Calculated properties

Task: estimate the r2SCAN+rVV10 result for NaLi2BiCl6 [R-3].
Answer: hole mass in the heaviest direction 7.06 mₑ, holes' distance to the next band at their edge 0.54 eV, electrons' least distance to the next band, among the states near their edge 0.00 eV and holes' least distance to the next band, among the states near their edge 0.43 eV

Q: What does RPBE give for Ca3Cu2Ni(010) surface [C2/c]?
A: The barrier to splitting gaseous NH3 in RPBE is 0.29 eV, the barrier to splitting adsorbed NH3 in RPBE is 0.78 eV, the transition-state energy for splitting NH3 in RPBE is 0.29 eV, the adsorption energy of whole NH3 in RPBE is -0.49 eV and the energy of NH3's fragments side by side in RPBE is -1.05 eV.

Task: estimate the r2SCAN+rVV10 result for KLi3O2 [P31m].
Answer: density 2.27 g/cm³, energy above competing phases 45 meV/atom and cohesive energy 3.68 eV/atom

Q: What does DFT (r2SCAN) give for Dy6Ni16Si7 [R3m]?
A: The formation energy is -0.61 eV per atom.

Task: estimate the VASP (mBJ) result for 2H-SiC (thickness 7 µm, doping 2e15 cm⁻³) (remark: an upper limit).
Answer: log10 of the tunnelling current at breakdown -20 A/cm²

Task: estimate the HSE (33% exact exchange) defect energies in mass action result for 400 °C-annealed GaSb with a GaAs content of 5% and zinc doping of 10^20.3 cm⁻³ (growth conditions: 500 °C, anion share 0.6, 10^−1 bar hydrogen).
Answer: log10 of the holes per cm³ 20.30, log10 of the solubility per cm³ 20.35 and supersaturation -0.0295 eV

Q: What does r2SCAN+rVV10 give for Ac2S2Te [P-3m1]?
A: The volume is 33.2 Å³ per atom.

Q: What does DFT (r2SCAN) give for B2BaNi2 [I4/mmm]?
A: The density is 6.07 g/cm³, the energy above competing phases is 123 meV/atom, the cohesive energy is 4.95 eV/atom and the states at Fermi level is 0.66 per eV per atom.

Task: estimate the DFT (r2SCAN) result for the (10-12) surface of Mo5N6 [P63/mcm].
Answer: surface energy 2.59 J/m²

In the lab, PbAl(OH)2F3 (P-1) shows a volume of 11.03 Å³/atom (diffraction).
Task: estimate the r2SCAN+rVV10 result for PbAl(OH)2F3 [P-1].
Answer: volume 10.8 Å³ per atom

Q: What does VASP (PBEsol) give for AlAs with 40% AlSb, doped with 10^19.1 cm⁻³ Zn, grown at 520 °C with anion share 0.5 and 10^−3 bar of hydrogen, annealed at 350 °C?
A: The log10 of the holes per cm³ is 19.10, the acceptor level is 0.0529 eV and the supersaturation is -0.0942 eV.

Q: What does DFT (r2SCAN) give for the neutral Zn vacancy (V(Zn)) in Cu2Pt3Zn [Cmmm] (Zn-rich)?
A: The formation energy is 2.55 eV.

Q: What does DFT (r2SCAN) give for B4C4Nb7 [Immm]?
A: The density is 7.51 g/cm³, the energy above competing phases is -21 meV/atom, the cohesive energy is 7.44 eV/atom and the states at Fermi level is 0.19 per eV per atom.

Q: What does DFT (r2SCAN) give for InLaPd2 [P6_3/mmc]?
A: The density is 8.76 g/cm³, the energy above competing phases is -7 meV/atom, the cohesive energy is 4.48 eV/atom and the states at Fermi level is 0.48 per eV per atom.

Q: What does DFT (r2SCAN) give for Ti2CH2 [P-3m1]?
A: The density is 4.39 g/cm³, the energy above competing phases is -101 meV/atom, the cohesive energy is 5.17 eV/atom and the states at Fermi level is 0.17 per eV per atom.

Task: estimate the hybrid DFT (HSE06) result for FNO2Th2 [R3m].
Answer: calculated band gap 4.54 eV